Simulation summary

1. SrMgHfTiO6 (F-43m), at 2 GPa: SevenNet-0 (machine-learned potential) volume 12.7 Å³/atom
2. CoCu2 (I4/mmm): DFT-PBEsol net moment 0.56 μB/atom
3. orthorhombic SiSe2 (Ibam), +1.5% biaxial strain in the (001) plane, other dimensions held: CHGNet 0.3.0+D3(BJ) (machine-learned potential) (remark: without LO-TO splitting) top optical phonon 415 cm-1; vs experimental value: unstrained SiSe2 (bulk chain structure of edge-sharing tetrahedra, Ibam): highest zone-centre phonon 515 cm⁻¹ (Raman)
4. Hf3Zr3CN5 (Cm): DFT-PBE shortest distance from N to its first shell of neighbours 2.259 Å, longest distance from N to its first shell of neighbours 2.350 Å
5. TiSiO4 (Cmmm), +0.8% biaxial strain in the (010) plane: GW (G₀W₀@PBE) calculated band gap 2.77 eV
6. TiW (Cmmm), +1.5% uniaxial strain along [010]: DFT-PBE lowest optical phonon at the zone centre (negative if imaginary) 147.2 cm⁻¹
7. KAu3S2 (C2/m), -2.25% biaxial strain in the (001) plane: DFT-PBE (remark: doubtful) hole mass (harmonic mean over directions) 0.339 m_e
8. AlTa5C6 (P-3m1): PET-OMat-S (machine-learned potential) (remark: without LO-TO splitting) top optical phonon 699 cm-1
9. LuIn2GaO6 (P-6m2): DFT-r2SCAN lowest optical phonon at the zone centre (negative if imaginary) 58.45 cm⁻¹
10. K4Ni2O5 (P21/c): PBE+U net moment 0.00 μB/atom
11. CoTe (P63/mmc): DFT (LDA) density of states within about 0.2 eV of the Fermi level 0.832 states/eV per atom
12. pre-perovskite PbTiO3 (I4/m), -1% biaxial strain in the (110) plane: DFT-PBEsol hole mass (harmonic mean over directions) 1.188 m_e, energy relative to the unstrained cell 1.970 meV/atom, mean in-plane stress, positive in tension -1.941 GPa
13. Mg2OsH6 (Fm-3m), +1.5% biaxial strain in the (111) plane: DFT-PBEsol lowest optical phonon at the zone centre (negative if imaginary) 163.3 cm⁻¹, mean electronic relative permittivity 5.191, long-wavelength refractive index (mean over directions) 2.279, birefringence (extraordinary less ordinary index) -0.007
14. W2MoO9 (Cmmm), +1.5% shear strain between [001] and [010]: HSE06@PBE calculated band gap 1.85 eV
15. ordered AlP0.5As0.5 (R3m), +2.4% biaxial strain in the (0001) plane: DFT-PBE calculated smallest direct gap 1.788 eV
16. YAlO3 (P3m1): PBE+D3(BJ) energy of formation -3.09 eV/atom; vs experimental value: YAlO3 (perovskite, Pnma): formation enthalpy -3.7589 eV/atom (298 K)
17. Ba2SrTi3O9 (P3m1): PBE+U calculated band gap 2.59 eV
18. ordered Mg0.75Zn0.25Te (P-43m), +2% biaxial strain in the (111) plane, other dimensions held: TPSS hole mass (harmonic mean over directions) 0.372 m_e, energy relative to the unstrained cell 5.233 meV/atom, mean in-plane stress, positive in tension 1.610 GPa
19. TiNbN2 (P4/mmm): RPBE calculated band gap 0.00 eV
20. Cu2AlGaO4 (P-31m): PBE+D4 mean electron mass 0.55 m_e
21. monoclinic ZrO2 (P21/c), -1.5% biaxial strain in the (001) plane: DFT-PBEsol lattice constant a 5.051 Å, lattice constant b 5.134 Å, lattice constant c 5.371 Å, density 5.950 g/cm³, mean distance to the nearest neighbour 2.059 Å, shortest distance from Zr to its first shell of neighbours 2.023 Å; vs experimental value: ZrO2 (P21/c): a = 5.148, b = 5.203, c = 5.316 Å (on the paper's own axes); unstrained ZrO2 (baddeleyite, P21/c): density 5.69 g/cm³ (specific gravity of pigment)
22. Ge2Bi2Te5 (Cm), -3% uniaxial strain along [010]: DFT-PBEsol longest distance from Te to its first shell of neighbours 3.323 Å, mean transverse strain 0.306 %
23. Pb2ZrTiO6 (P4/mmm), at 3 GPa: DFT-PBE lattice constant a 4.076 Å, lattice constant c 8.067 Å, density 8.046 g/cm³, mean distance to the nearest neighbour 2.152 Å, shortest distance from Pb to its first shell of neighbours 2.791 Å, longest distance from Pb to its first shell of neighbours 2.946 Å
24. Cs2FeCl4 (I4/mmm): DFT-PBEsol energy of formation -1.50 eV/atom
25. Sn2AsBr (Pmn21): DFT-PBE calculated band gap 0.24 eV
26. InGa2AlSb4 (R3m), -1% uniaxial strain along [11-20]: DFT (LDA) energy relative to the unstrained cell 0.701 meV/atom, uniaxial stress, positive in tension -0.783 GPa
27. CeLaCo2Si2 (P4mm), +1% biaxial strain in the (001) plane: DFT-PBEsol net moment 0.25 μB/atom
28. cubic perovskite CsCdF3 (Pm-3m), +2% biaxial strain in the (111) plane: DFT-PBE calculated smallest direct gap 3.955 eV
29. HfZr2NbO8 (Pmm2): DFT-PBE density 7.150 g/cm³, mean distance to the nearest neighbour 2.065 Å, lattice constant a 3.600 Å, lattice constant b 3.600 Å, lattice constant c 10.43 Å, mean distance from the Nb site to its 4 nearest neighbours 2.047 Å
30. RbKNiO2 (C2/c): DFT-r2SCAN net moment 0.00 μB/atom
31. columbite TiO2: LAK volume 10.5 Å³/atom; vs experimental value: TiO2 (P42/mnm): volume 10.38 Å³/atom (diffraction)
32. AgCrSe2 (R3m), spins alternating (10-11) planes: DFT-PBEsol density 6.603 g/cm³, mean distance to the nearest neighbour 2.501 Å